Computed values

formula  symmetry  case  method  remark  formation energy [eV/atom]  expt.
W3S5Se  No. 8  -  PET-OMAD-S+D3(BJ) (machine-learned potential)  -  -0.95  -
SrCa4La3  No. 229  -  PBEsol  -  0.12  -
Mo4FeCoB4  No. 83  -  SevenNet-l3i5 (machine-learned potential)  -  -0.42  -
NaLiZrMoO6  No. 146  -  revTPSS  doubtful: it includes the strain energy of another functional's geometry  -2.37  -
anti-CdCl2-type caesium oxide  No. 166  -  SevenNet-0+D3(BJ) (machine-learned potential)  -  -1.11  formation enthalpy -345.9 kJ/mol (298 K, thermochemical tables)
Hf3Fe3Pb2Ge  P-6  -  SevenNet-0 (machine-learned potential)  -  -0.08  -
Re2N  No. 194  -  PET-OMat-S (machine-learned potential)  -  -0.03  Re2N (phase not stated): formation enthalpy 4.1 kJ/mol (298 K)
InAlSSe  No. 6  -  r2SCAN+D4  doubtful: it includes the strain energy of another functional's geometry  -0.78  -
α-tungsten(VI) oxide  No. 129  -  PBE  -  -2.17  WO3 (P21/c): formation enthalpy -842.9 kJ/mol, or -2.184 eV/atom
iron(II) selenide  No. 129  -  PET-OMat-S (machine-learned potential)  doubtful: it includes the strain energy of another functional's geometry  -0.27  formation enthalpy -75.3 kJ/mol (298 K)
Nb2WCo9  No. 160  -  PET-OMat-S (machine-learned potential)  -  -0.14  -
PtTe  No. 166  -  PBE  doubtful: it includes the strain energy of another functional's geometry  -0.33  -
TiCuAl  No. 156  -  PET-OMAD-S (machine-learned potential)  -  -0.10  -
ordered Mg0.4Cd0.6O  No. 8  -  LDA  -  -1.73  -
AlB2N3  -  sheet  PET-MAD-S 1.6 (machine-learned potential)  -  -1.18  -
B2NP  No. 160  -  LDA  doubtful: it includes the strain energy of another functional's geometry  -0.45  -
Ti3PtSi4  No. 6  -  r²SCAN  doubtful: it includes the strain energy of another functional's geometry  -0.59  -
W3MoS5TeSe2  No. 6  -  rev-vdW-DF2  -  -0.77  -
VWCN  No. 160  -  PBE  -  -0.34  -
Zn2TiO4  P4122  -  MACE-MPA-0 (machine-learned potential)  -  -2.25  formation enthalpy -1649.8 kJ/mol, or -2.4427 eV/atom (tetragonal, 298 K)
ordered Ge0.5Si0.5O2  No. 3  -  r²SCAN  -  -2.38  -
Sr2Bi  I4/mmm  -  PET-OMat-S (machine-learned potential)  -  -0.75  -
ordered Ga0.6Al0.4As  No. 44  -  PBE  -  -0.40  -
TaNbWSe4S2  Cm  sheet, 1 layer  PBE+D3(BJ)  -  -0.76  -
TaWS3Se  No. 12  -  rev-vdW-DF2  doubtful: it includes the strain energy of another functional's geometry  -1.01  -
TiNbMn2Fe2  No. 36  -  PET-OMat-S (machine-learned potential)  -  -0.23  -
PbSiGe10  P1  -  vdW-DF  -  0.22  -
Ba2CeSnO6  P4/mmm  -  MACE-MPA-0 (machine-learned potential)  -  -2.82  -
Zr3GeSi2N8  Pm  -  PET-OMat-S (machine-learned potential)  -  -1.00  -
FeCo3Pd2  No. 156  -  PBEsol  -  0.09  -
silver bismuth disulfide  No. 166  -  PBEsol  -  -0.27  AgBiS2 (phase not stated): formation enthalpy -118.6 kJ/mol (298 K, EMF)
Sc3Y2N5  I4/mmm  -  PET-OMat-S (machine-learned potential)  -  -1.84  -